Computed values

formula & symmetry & theory & remark & formation energy [eV atom⁻¹] & expt. \\
\hline
In2GaN3 & #44 & PET-OMAD-S+D3(BJ) (machine-learned potential) & - & -0.24 & - \\
beta-Si3N4 & - & PBE & doubtful & -1.01 & formation enthalpy = -828 kJ/mol (powder, 298.15 K, fluorine combustion calorimetry) \\
MgSn2ZnO4 & P4/nmm & rVV10 & - & -1.64 & - \\
KAlTe2 & #38 & AM05 & doubtful: it includes the strain energy of another functional's geometry & -0.49 & - \\
Ce3SnO8 & #12 & PBEsol & - & -2.95 & - \\
zinc blende Si0.5Ge0.5 & - & PBEsol & - & 0.02 & - \\
Bi2FeAlS6 & #146 & BLYP & doubtful: it includes the strain energy of another functional's geometry & -0.36 & - \\
AuHF2 & #123 & PET-MAD-S 1.6 (machine-learned potential) & - & -0.62 & - \\
YIn4N5 & #87 & LDA & doubtful: it includes the strain energy of another functional's geometry & -0.45 & - \\
Mg3Sb2 & P-3m1 & PET-MAD-S 1.6 (machine-learned potential) & - & -0.50 & formation enthalpy = -68.1 kcal/mol \\
GdNd8Ir6 & R-3 & PBE+U & - & -0.63 & - \\
In6PAs2Sb3 & #6 & PET-MAD-S 1.6 (machine-learned potential) & - & -0.28 & - \\